Computed values

Formula, Space group, Case, Functional, Remark, Result, experiment
indium gallium phosphide In2GaP3, "Imm2, #44", -, GLLB-SC, -, theoretical VBM–CBM gap 1.77 eV, -
Fe3Co2Al intermetallic, "P4/mmm, #123", "(1 1 0) surface plane, slab thickness = 7.9 Å", DFT (r2SCAN), -, magnetization M 1.95 μ_B/atom, -
NaCl-type SnSe (1 1 0) surface, -, slab thickness = 14.7 Å, LAK, doubtful: it includes the strain energy of another functional's geometry, surface formation energy 0.18 J m⁻², -
platinum nickel silicide PtNiSi2, "Pmc2_1, #26", "(0 1 0) surface plane, slab thickness = 5.8 Å", DFT (PBEsol), -, average nearest-neighbour interatomic distance 2.301 angstrom; extent of the slab's atomic coordinates along the surface normal 4.500 angstrom; minimum nearest-neighbour distance 2.276 angstrom, -
CuPt-ordered InP0.5As0.5 (11-20) surface, -, slab thickness = 8.4 Å, DFT (PBEsol), -, theoretical VBM–CBM gap 1.05 eV, -
Cr2Si2Te5S, -, nanosheet, rSCAN, doubtful: it includes the strain energy of another functional's geometry, E_f -0.37 eV per atom, -
Ti2IrPtSi4, Pm, "Hf substituting for Ti (site 1 of 2), under +1.5% of biaxial strain in the (100) plane (on the ordered crystal's own axes), 25% Hf", LAK, -, electronic DOS in a window of about ±0.4 eV centered on the Fermi energy 0.403 states/eV per atom, -
shandite Rh3Sn2S2, -, -, DFT (PBE), -, electronic DOS in a window of about ±0.4 eV centered on the Fermi energy 0.472 states/eV per atom, -
tantalum nitride Ta4N5, "I4/m, #87", -, TPSS, -, electronic DOS in a window of about ±0.4 eV centered on the Fermi energy 0.197 states/eV per atom, -
CaBeTiPb2, P4/nmm, -, DFT (PBE), -, lattice constant a 4.488 angstrom; length of lattice vector c 11.72 angstrom; crystal density 7.192 g cm⁻³; average nearest-neighbour interatomic distance 2.786 angstrom; minimum nearest-neighbour distance 2.465 angstrom, -
LiZn intermetallic, "Pm-3m, #221", "(1 1 0) surface plane, slab thickness = 4.3 Å", DFT (PBEsol), -, electronic DOS in a window of about ±0.2 eV centered on the Fermi energy 0.571 states/eV per atom, -
rutile TiO2 (1 1 0) surface, "P4_2/mnm, #136", slab thickness = 9.7 Å, PBE+U, -, theoretical smallest direct gap 1.931 eV, "bulk TiO2 (rutile, P42/mnm): smallest direct gap 3.2 eV"
titanium tin selenide TiSn2Se6, "R-3, #148", "nanosheet, N = 2 layers", PBE+D3(BJ), doubtful, electronic DOS in a window of about ±0.2 eV centered on the Fermi energy 0.268 states/eV per atom, -
Bi3Sb, Cm, "(010) surface, 9.1 Å film", DFT (PBE), doubtful: the gap is so narrow that the bands may be crossed or inverted, theoretical VBM–CBM gap 0.11 eV, -
ordered RbTe0.5S0.5, "P3, #143", "bismuth-for-tellurium substitution (site 3 of 3), 1 of 9 replaced", DFT (PBE), -, lattice constant a 9.662 angstrom; length of lattice vector c 6.404 angstrom; average distance from the dopant site to its nearest neighbor 2.568 angstrom; change in average atomic volume 0.665 %, -
Nb2WO8, Cmmm, -, PET-OMat-S (machine-learned potential), doubtful: the cell and its end members may not have kept one structure, ΔH_mix relative to W3O8 (Cmmm) and Nb3O8 (Cmmm) -129.7 meV atom⁻¹, -
Y4P2Se3, "P-43m, #215", -, DFT (PBE), -, lattice constant a 6.614 angstrom; crystal density 3.757 g cm⁻³; average nearest-neighbour interatomic distance 2.754 angstrom; mean nearest-neighbour (NN) distance of selenium for a coordination number of 4 2.803 angstrom, -
SnGeSeTe, R3m, "(11-20) surface, 10.6 Å film", DFT (PBE), -, ionization potential (IP) 4.66 eV, -
InSe, R3m, "sheet, 1 layer", HSE06@PBE, -, electron affinity 4.08 eV, "InSe (layered, R3m): electron affinity 4.45 eV (few layers)"
indium aluminum phosphide InAl2P3, -, "(010)-cut slab, ≈12-Å-thick layer, film plane {110} in the underlying cubic frame, outermost P exchanged for Sb", PBE+D3(BJ), -, electron affinity 4.12 eV, -
B27 TiSi (0 0 1) surface, -, slab thickness = 9.9 Å, DFT (PBEsol), -, electronic DOS in a window of about ±0.2 eV centered on the Fermi energy 0.811 states/eV per atom, -
Ti2CoPtSi2, P21/m, "(010) surface, 7.4 Å film", DFT (PBE), doubtful: it includes the strain energy of another functional's geometry, surface formation energy 2.56 J m⁻², -
ordered AlTe0.5Se0.5, -, "neutral missing selenium atom in a sheet, 36 atoms/cell", DFT (PBEsol), doubtful, ionization potential (IP) 5.21 eV, -
lanthanum nickel germanide LaNi2Ge2, "I4/mmm, #139", "(1 0 0) surface plane, slab thickness = 4.2 Å", DFT (r2SCAN), -, WF 3.94 eV, -
L10 PtFe (1 1 0) surface, "P4/mmm, #123", slab thickness = 9.5 Å, AM05, -, magnetization M 1.70 μ_B/atom, -
Pd3PtSiGe3, "Imm2, #44", -, PET-OMAD-S (machine-learned potential), -, B_0 147 GPa, -
magnesium platinum oxide Mg2Pt3O8, "R-3m, #166", "(0001) surface plane, slab thickness = 14.5 Å", DFT (PBEsol), -, ionization potential (IP) 6.70 eV, -
beta-Sn3N4, P63/m, "(0001) surface, 3.5 Å film", PET-OMAD-S+D3(BJ) (machine-learned potential), -, surface formation energy 1.14 J m⁻², -
quartz-type GeO2, -, -, HSE06@PBE, -, theoretical smallest direct gap 5.508 eV, "band gap 6.6 eV (hexagonal, quartz type)"
Zr6CN3, R3, "O substituting for N (site 3 of 3), 1 in 12", SevenNet-0 (machine-learned potential), -, energy of substitution -1.55 eV, -
NbVO4, I41md, -, DFT (PBEsol), -, mean atomic volume 10.8 Å3/atom, -
hafnium zirconium titanium nitride HfZrTiN3, "P3m1, #156", -, DFT (PBEsol), -, lattice constant a 3.137 angstrom; length of lattice vector c 7.639 angstrom, -